Calculated properties

Crystal  Space group  Theory  Calculated Eg^dir [eV]  observed
strontium magnesium molybdenum oxide  Fm-3m  r2SCAN  2.50  Sr2MgMoO6 (I4/m): band gap 2.7 eV (powder, diffuse reflectance)
K2 Na4 O15 Sr12  P-3m1  HSE06  2.51  -